Calculated properties

We ran MACE-MPA-0 (machine-learned potential) on NbRhCoAl [P4mm] and found that its mean atomic volume is 14.0 Å^3/atom.

When rock-salt potassium chloride is calculated with DFT (PBEsol), the mean atomic volume is 30.5 Å^3/atom. Experimentally, it has a volume of 30.94 Å³/atom (diffraction).

We ran DFT (PBEsol) on NaTlO₂ [R3̄m] and found that its mean atomic volume is 13.5 Å^3/atom.

We ran DFT (PBEsol) on BeTaSi [P6₃/mmc] and found that its mean atomic volume is 12.6 Å^3/atom.

We ran PET-OMAD-S (machine-learned potential) on delafossite YCuO₂ [R3̄m] and found that its mean atomic volume is 15.0 Å^3/atom.

We ran PET-OMAD-S (machine-learned potential) on Mg₄Ag₃Au [Im3̄m] and found that its mean atomic volume is 17.5 Å^3/atom.

We ran DFT (PBEsol) on Sc₄SbP₃ [Pm3̄m] and found that its mean atomic volume is 19.7 Å^3/atom.

When cubic zinc sulfide is calculated with DFT (PBE), the mean atomic volume is 20.1 Å^3/atom. Experimentally, it has a volume of 19.78 Å³/atom (diffraction).